compound, space group, case, functional, remark, result, lab value
TiOTe, #156, -, DFT (PBE), -, formation energy -1.72 eV/atom, -
LaNiHgSi, #65, -, DFT (PBE), -, formation energy -0.51 eV/atom, -
cubic LaFeO3, -, at 2.5 gigapascals, DFT (PBE), "doubtful: the k-mesh, or the interpolation on it, may be too coarse", a-axis length 3.861 Å; crystallographic density Dx 7.003 g/cm³; mean nearest-neighbour distance 2.090 Å; minimum first-shell distance around O 1.930 Å; maximum distance from O to its first-shell neighbors 1.930 Å; relative change in volume ΔV/V0 -1.481 %, "LaFeO3 (orthorhombic perovskite, Pbnm setting, Pnma) at ambient pressure: density 6.656 g/cm³ (X-ray density)"
InVC2, R3m, +4.5% biaxial strain in the (11-20) plane, DFT (PBE), -, mean atomic volume 15.0 A^3/atom, -
TiCrAlC, P3m1, P3m1 order with 33% unlike pairs, MACE-MPA-0 (machine-learned potential), -, G_Hill 109.1 GPa; Young's modulus E in the Hill approximation 269.3 GPa; maximum zone-centre vibrational frequency of the computational cell 595.8 1/cm; ΔE relative to the P63mc configuration 16.59 meV/atom; VRH Poisson's ratio 0.234; longitudinal acoustic velocity (polycrystalline average) 8.226 km/s, -
MoW3S8, R3m, -2.25% biaxial strain in the (0001) plane, SevenNet-l3i5+D3(BJ) (machine-learned potential), -, mean atomic volume 16.7 A^3/atom, -
Ag5In4Sn, Cm, "+2% biaxial strain in the (010) plane, other dimensions held", DFT (PBEsol), -, calculated band gap 0.00 eV, -
VPtSe4, #12, -, vdW-DF-cx, -, N(E) within ~0.2 eV of EF 0.411 states/eV per atom; DOS spin polarization near EF 64.09 %; maximum atom-resolved spin moment 1.415 Bohr magnetons, -
body-centered cubic Au, -, -, LAK, -, mean atomic volume 19.4 A^3/atom, "Au (Fm-3m): volume 16.88 Å³/atom (293 K, diffraction)"
α-Li3N, -, ε_biax = +2% in the (0001) plane, GW (G0W0@PBE), -, calculated band gap 1.68 eV, unstrained Li3N (P6/mmm): band gap 2.2 eV (300 K)
GaP, P-6m2, -, AM05, doubtful: it includes the strain energy of another functional's geometry, ΔE relative to R-3m 354.6 meV/atom, -
ScInGe2Al2O8, #6, at 3 gigapascals, r2SCAN meta-GGA, -, me* 0.94 m_0, -